First-principles data

Within r²SCAN, CdZr4N3 in No. 194 is found to have a theoretical band gap E_g of 0.0 eV. Na2Sn(SH)6 in No. 148 was studied in r²SCAN+rVV10, where its shear elastic modulus equals 9 GPa and its Young's modulus E equals 23 GPa. Within r²SCAN, Hf2(CN2)N2 in P-3m1 is found to have a mean atomic volume of 12 A^3/atom. Within r²SCAN, Zr3MnPd12 in No. 123 is found to have a shear elastic modulus of 82 GPa and a Young's modulus E of 213 GPa. A (1 0 -1)-oriented surface of Ba3Pt2Bi7 in No. 10 was studied in r²SCAN+rVV10, where its γ_surf equals 0.6 J m-2. Within r²SCAN+rVV10, Zn5Si28P4 in No. 10 is found to have a mean atomic volume of 21 A^3/atom. Within HSE, AgBi4ReO10 in No. 2 is found to have a formation enthalpy of -1.1 eV/atom. Ce6TaN8 in No. 225 was studied in r²SCAN, where its magnetic moment per atom equals 0.3 μ_B/atom. Within r²SCAN, CrHf2N4 in Pnma is found to have a shear elastic modulus of 120 GPa and a Young's modulus E of 310 GPa. Within r²SCAN, Ba6Sr20MgO26 in No. 107 is found to have a mean atomic volume of 18 A^3/atom. Within r²SCAN, LaTa3O9 in No. 11 is found to have a mean atomic volume of 13 A^3/atom. In the lab, LaTa3O9 (Pnma) shows a volume of 12.11 Å³/atom (diffraction). NaCoTiO4 in No. 2 was studied in r²SCAN, where its shear elastic modulus equals 40 GPa and its Young's modulus E equals 104 GPa. Within r²SCAN, Sc3TiC2 in No. 164 is found to have a formation enthalpy of -0.6 eV/atom. A (0 1 1)-oriented surface of ScFeB2 in No. 62 was studied in r²SCAN, where its work function φ equals 2.8 eV. The (10-11) surface of Cs4Rb8Cu12SbO4(AsO4)7 in R3m was studied in r²SCAN, where its γ_surf equals 0.4 J m-2. Zr8AgAl2Pb4N4 in No. 25 was studied in r²SCAN, where its magnetic moment per atom equals 0.0 μ_B/atom. AgCd26Se26At in No. 8 was studied in HSEsol, where its D_calc equals 5.76 g/cm³ and its decomposition energy (negative if stable) equals 16 meV/atom. Within r²SCAN+rVV10, CsLa3Eu2 in P-3m1 is found to have a D_calc of 5.45 g/cm³, an atomisation energy per atom of 2.95 eV/atom and a N(E_F) of 1.016 per eV per atom. A (1 1 1)-oriented surface of HfGa2Al in No. 123 was studied in r²SCAN, where its γ_surf equals 0.8 J m-2. Within r²SCAN, TiSi2P2SeS in No. 62 is found to have a mean atomic volume of 21 A^3/atom. Within r²SCAN+rVV10, MgHgIn4Se8 in No. 160 is found to have a formation enthalpy of -0.7 eV/atom. Na2Ba3Ca5B6N12 in P-1 was studied in TASK, where its theoretical band gap E_g equals 3.9 eV. Within r²SCAN, HfTa2O7 in Pnna is found to have a magnetic moment per atom of 0.0 μ_B/atom. Within G0W0 with spin-orbit coupling, Ba9Hg2Te9 in No. 139 is found to have a theoretical band gap E_g of 1.9 eV. Within r²SCAN, Cs2Ba2TiNb2O10 in No. 63 is found to have a formation enthalpy of -3.0 eV/atom. Within r²SCAN+rVV10, PbZn(BO3)2 in R-3 is found to have a formation enthalpy of -2.0 eV/atom. NaF2 in No. 58 was studied in r²SCAN+rVV10, where its magnetic moment per atom equals 0.3 μ_B/atom. barium germanate in No. 62 was studied in r²SCAN, where its D_calc equals 5.19 g/cm³ and its atomisation energy per atom equals 5.32 eV/atom. In the lab, BaGeO3 (hexagonal) shows a density of 4.73 g/cm³. Within r²SCAN, RhPO4 in Cmcm is found to have a magnetic moment per atom of 0.0 μ_B/atom. Within DFT-LDA, In3N in Imm2 is found to have a mean atomic volume of 20 A^3/atom. Fe6BAs2 in No. 189 was studied in r²SCAN, where its D_calc equals 7.83 g/cm³, its decomposition energy (negative if stable) equals 66 meV/atom, its atomisation energy per atom equals 4.50 eV/atom and its N(E_F) equals 0.47 per eV per atom. Cs3Cu2Br5 in No. 62 was studied in r²SCAN+rVV10, where its mean atomic volume equals 35 A^3/atom. In the lab, it shows a volume of 35.68 Å³/atom (diffraction).